First-principles data

With Stillinger-Weber (force field), we obtain for 4H-ZnS (initial space group P63mc) an energy relative to the P3m1 structure of 0.01 meV/atom.
Calculations on Rb$_{2}$PdS$_{2}$ (space group Cmc2$_{1}$, orthorhombic) with OFR2 (remark: doubtful) yield a hole mass (harmonic mean over directions) of 1.549 m_e.
Calculations on BaSnO3 (space group R-3m) with SevenNet-0 (machine-learned potential) yield an elastic constant C44 of 18.38 GPa, a Poisson's ratio (Hill average) of 0.333, a longitudinal speed of sound in a polycrystal of 4.684 km/s, a transverse speed of sound in a polycrystal of 2.344 km/s and an elastic Debye temperature of 310.0 K. Experiment gives BaSnO3 (Pm-3m) a Poisson's ratio of 0.221 (polycrystal, 95% dense, ultrasonic pulse-echo) and a transverse speed of sound of 3.814 km/s (polycrystal, 95% dense, ultrasonic pulse-echo). Experiment gives BaSnO3 (cubic, Pm-3m) a longitudinal speed of sound of 6373 m/s (ceramic, about 95% dense, ultrasonic pulse-echo) and a Debye temperature of 522 K (ceramic, from elastic constants).
Calculations on KAuCdTe$_{2}$ (space group P2/c, monoclinic) with PET-MAD-S 1.6 (machine-learned potential) (remark: without LO-TO splitting) yield a highest zone-center phonon of 191 cm-1.
Calculations on Ba2Sr2Zn (space group I4/mmm) (+2.25% uniaxial strain along [100]) with r2SCAN yield a density of states within about 0.2 eV of the Fermi level of 1.171 states/eV per atom, an energy relative to the unstrained cell of 1.681 meV/atom and a uniaxial stress, positive in tension of 0.501 GPa.
With PET-OMat-S (machine-learned potential), we obtain for NaNbS$_{2}$ (space group P$\bar{6}$m2, hexagonal) a shear modulus (Hill average) of 40.41 GPa, a Young's modulus (Hill average) of 103.4 GPa, an elastic constant C11 of 144.0 GPa, an elastic constant C12 of 57.45 GPa, an elastic constant C13 of 37.14 GPa and an elastic constant C33 of 153.0 GPa.
With r2SCAN+D3(BJ), we obtain for AsP$_{3}$ (space group R3m, rhombohedral) (-1.5% equibiaxial strain in (0001)) a density of states within about 0.2 eV of the Fermi level of 0.137 states/eV per atom and a mean in-plane stress, positive in tension of 1.060 GPa.
Calculations on C$_{7}$H$_{16}$F$_{3}$NO$_{3}$S (space group P$\bar{1}$, triclinic) (under 1 GPa) with HSE06+D3 yield a volume of 8.7 Å³/atom. In experiments on C7H16F3NO3S (P-1) at ambient pressure, the volume is 10.01 Å³/atom (173 K, diffraction).